Calculations on D022 TaNi3 (No. 139) ((100) biaxial strain, ε = +1.2%) with HSE06 yield a cell volume per atom of 12.1 Å3/atom. When unstrained TaNi3 (I4/mmm) is measured, the volume is 12.26 Å³/atom (diffraction).

Calculations on TaW (Fd-3m) with r²SCAN yield a cell volume per atom of 16.8 Å3/atom.

With r²SCAN, we obtain for In2 Rh2 Sn1 (No. 164) a cell volume per atom of 19.1 Å3/atom.

Calculations on CdHg2ZnTe4 (Pmm2) with r2SCAN+rVV10+SOC yield a cell volume per atom of 32.7 Å3/atom.